First-principles data

MN15 predicts that ZrSnO4 (space group I-4m2) has a theoretical band gap of 6.66 eV.
PET-MAD-S 1.6 (machine-learned potential) predicts that Ag2ScY (space group P4/mmm) has an elastic constant C44 of 35.12 GPa, a Poisson's ratio (Hill average) of 0.316, a longitudinal speed of sound in a polycrystal of 4.056 km/s, a transverse speed of sound in a polycrystal of 2.106 km/s and an elastic Debye temperature of 250.5 K.
HSE06 hybrid DFT predicts that In3Ag (space group P4/mmm) has a volume of 23.6 Å³ per atom.
GGA-PBEsol gives Cd2ZnBeS4 (space group P-42m) a volume of 20.3 Å³ per atom.
WC predicts that InLaAg2 (space group Fm-3m) has a volume of 22.5 Å³ per atom. Measurements on InLaAg2 (Fm-3m) find a volume of 22.90 Å³/atom (diffraction).
GGA-PBEsol predicts that lithium niobate-type magnesium metatitanate (-0.5% uniaxial strain along [0001]) has a theoretical band gap of 3.43 eV. Experimentally, unstrained MgTiO3 (geikielite, R-3) has a band gap of 3.7 eV.
PET-MAD-S 1.6 (machine-learned potential) predicts that PdNbTa (space group P4/nmm) has a shear modulus (Hill average) of 42.08 GPa, a Young's modulus (Hill average) of 115.7 GPa, an elastic constant C11 of 187.6 GPa, an elastic constant C12 of 152.8 GPa, an elastic constant C13 of 130.7 GPa and an elastic constant C33 of 179.0 GPa.
PET-OMAD-S (machine-learned potential) gives InAl5PAs5 (space group Pmm2) (at 4 GPa) a mean lattice thermal conductivity at 300 K of 18.25 W/(m K) and a mean lattice thermal conductivity at 300 K with a single isotope of each element of 18.26 W/(m K).
rVV10 predicts that AgCaSCl (space group R3m) (remark: without LO-TO splitting) has a top optical phonon of 240 cm⁻¹.
TM predicts that antiperovskite Mg3NBi has a hole mass (harmonic mean over directions) of 0.126 m_e.
r2SCAN meta-GGA gives TlCuHfSe3 (space group Cmcm) a volume of 23.8 Å³ per atom.
rMS-RPBEl gives BeSiN2 (space group I-42d) a volume of 8.8 Å³ per atom. When BeSiN2 (Pna21) is measured, the volume is 8.36 Å³/atom (diffraction).